Sn₃CdO₄ in P4mm, No. 99 by rev-vdW-DF2 => volume 18.0 Å³ per atom
AlGa₂In₃Sb₆ in Cm, No. 8 by MACE-MPA-0+D3(BJ) (machine-learned potential) => volume 31.7 Å³ per atom
monoclinic GaInO₃ in C2/m, No. 12 by DFT-PBE => volume 12.1 Å³ per atom [experiment: GaInO3 (P63/mmc): volume 11.42 Å³/atom (diffraction)]
wurtzite InN in P63mc by DFT-PBE => volume 16.0 Å³ per atom [experiment: volume 15.39 Å³/atom (diffraction)]
cubic PbCsBr₃ in Pm3̄m, No. 221, -1% biaxial strain parallel to (111) by DFT-PBE => volume 43.0 Å³ per atom [experiment: unstrained PbCsBr3 (Pm-3m): volume 40.45 Å³/atom (diffraction)]
InGaPSb in R3m, -1.5% uniaxial strain along [11-20] by DFT-PBEsol => volume 26.9 Å³ per atom
GaIn₃Se₄ in P3m1, No. 156, -0.75% uniaxial strain parallel to [11̄00] by PET-MAD-S 1.6+D3(BJ) (machine-learned potential) => volume 28.0 Å³ per atom
Tl₅Th₃ in Cmcm, No. 63 by DFT-r2SCAN => volume 28.5 Å³ per atom
NiSi₂ in Fm3̄m, No. 225, -1% biaxial strain parallel to (111) by GFN1-xTB (tight binding) => volume 14.9 Å³ per atom [experiment: unstrained NiSi2 (Fm-3m): volume 13.17 Å³/atom (diffraction)]
NbPS in Immm, No. 71, +1.5% uniaxial strain parallel to [100] by DFT-PBEsol => volume 15.9 Å³ per atom [experiment: unstrained NbPS (Immm): volume 16.08 Å³/atom (diffraction)]
TaK₂SbO₆ in Fm3̄m, No. 225 by DFT-PBEsol => volume 12.5 Å³ per atom
In₂SeS in C2/m, No. 12 by PET-OMat-S+D3(BJ) (machine-learned potential) => volume 27.9 Å³ per atom